Calculated properties

Q: What does PBEsol give for ferroelectric LiNbO3 ((11-20) biaxial strain, ε_∥ = +1%, ε_⊥ = 0) (remark: without LO-TO splitting)?
A: The top optical phonon is 869 cm-1.
Experimentally, unstrained LiNbO3 (R-3) has a highest zone-centre phonon of 738 cm⁻¹ (powder, Raman scattering).

Task: estimate the PBEsol result for NbNiSn in F-43m (at 1.5 GPa) (remark: without LO-TO splitting).
Answer: top optical phonon 228 cm-1

Task: estimate the WC result for InGaAsBi in P3m1 (remark: without LO-TO splitting).
Answer: top optical phonon 237 cm-1

Task: estimate the PET-OMat-S (machine-learned potential) result for tetragonal Ag2Rh3Zn in P4/mmm (at the lattice parameters of Ag2Cu3Zn) (remark: without LO-TO splitting).
Answer: top optical phonon 263 cm-1

Task: estimate the PBEsol result for BeZn4S4Te in R3m (-3.6% uniaxial strain along [11-20], other dimensions held) (remark: without LO-TO splitting).
Answer: top optical phonon 598 cm-1

Task: estimate the r²SCAN result for Ba4CaS5 in R-3m (remark: without LO-TO splitting).
Answer: top optical phonon 275 cm-1

Q: What does MACE-MPA-0 (machine-learned potential) give for Pt2Cu2InSn in I4mm (remark: without LO-TO splitting)?
A: The top optical phonon is 182 cm-1.

Q: What does CHGNet 0.3.0 (machine-learned potential) give for rhombohedral MgHg4S4Se in R3m (-1.6% isotropic strain within the (0001) plane) (remark: without LO-TO splitting)?
A: The top optical phonon is 318 cm-1.

Task: estimate the r²SCAN result for rhombohedral NaZr2BiTe2 in R-3m (1.5 GPa) (remark: without LO-TO splitting).
Answer: top optical phonon 197 cm-1

Task: estimate the PBEsol result for tetragonal LiZn2GaS4 in I-42m (15 GPa) (remark: without LO-TO splitting).
Answer: top optical phonon 580 cm-1

Task: estimate the PET-OMat-S (machine-learned potential) result for hexagonal ScV3B8 in P6/mmm (remark: without LO-TO splitting).
Answer: top optical phonon 884 cm-1

Q: What does PBEsol give for trigonal Ba2Au in P-3m1 (+1.5% [11-20]/[0001] shear strain) (remark: without LO-TO splitting)?
A: The top optical phonon is 90 cm-1.